- LiNbO3-type LiO$_{3}$Ta: HSE (remark: without LO-TO splitting) ω$_{max}$(Γ) 933 cm-1
- B2O3 (space group R3): r²SCAN (remark: without LO-TO splitting) ω$_{max}$(Γ) 1518 cm-1
- tetragonal CCsNSe (space group No. 99): r2SCAN+rVV10 (remark: without LO-TO splitting) ω$_{max}$(Γ) 2069 cm-1; vs expt.: CCsNSe (Pnma): highest zone-centre phonon 2057 cm⁻¹ (powder, Raman)
- KBeBr3 (space group Immm): r2SCAN+rVV10 (remark: without LO-TO splitting) ω$_{max}$(Γ) 573 cm-1
- trigonal CuScTe$_{2}$ (space group No. 156): r²SCAN (remark: without LO-TO splitting) ω$_{max}$(Γ) 231 cm-1
- hexagonal BLuO$_{3}$ (space group No. 182): r²SCAN (remark: without LO-TO splitting) ω$_{max}$(Γ) 1256 cm-1
- orthorhombic CuK$_{2}$Sb (space group No. 63): r2SCAN+rVV10 (remark: without LO-TO splitting) ω$_{max}$(Γ) 248 cm-1
- orthorhombic F$_{6}$HfNaRb (space group No. 33): r²SCAN (remark: without LO-TO splitting) ω$_{max}$(Γ) 593 cm-1